Calculated properties

* B1 Ba1 C7 (space group Amm2, No. 38): PET-OMAD-S (machine-learned potential) (remark: without LO-TO splitting) top zone-centre optical mode 1417 cm^-1
* Hf1 Pt1 Se4, 2D form: DFT (r2SCAN) ionization energy 5.33 eV
* Eu1 Se1 Sr1 Te1 (space group R3m, No. 160), uniaxial [0001] strain of -4.5%, laterally clamped: DFT (PBE) mean magnitude of the group velocity on the Fermi surface 1.300 10⁵ m/s, maximum site-projected spin moment 6.598 μ_B, strain energy 14.21 meV atom⁻¹, uniaxial normal stress (compression negative) -2.943 GPa
* O6 Pb2 Ti1 Zr1 (space group I4mm, No. 107), -2.4% (001) biaxial strain: DFT (PBEsol) (remark: doubtful) effective mass of electrons 0.86 mₑ
* Au1 Fe1 Te2 (space group P-6m2, No. 187), P = 2 GPa: DFT (LDA) N(E) within ~0.4 eV of EF 1.022 states/eV per atom, DOS spin polarization near EF -58.83 %, maximum site-projected spin moment 2.874 μ_B
* Al1 Ga3 N3 P1 (space group P3m1, No. 156), +1.5% (0001) biaxial strain: DFT (PBE) out-of-plane strain normal to (0001) -0.721 %
* rock-salt ZrN (space group Fm-3m): revPBE mean atomic volume 12.3 Å^3/atom [experimental value: volume = 11.99 Å³/atom (diffraction)]
* Ca1 S3 V1 (space group P4mm, No. 99): SevenNet-0 (machine-learned potential) (remark: doubtful: it relaxed to a cell whose proportions differ from the given one's by over 8%) ΔEf -1.17 eV atom⁻¹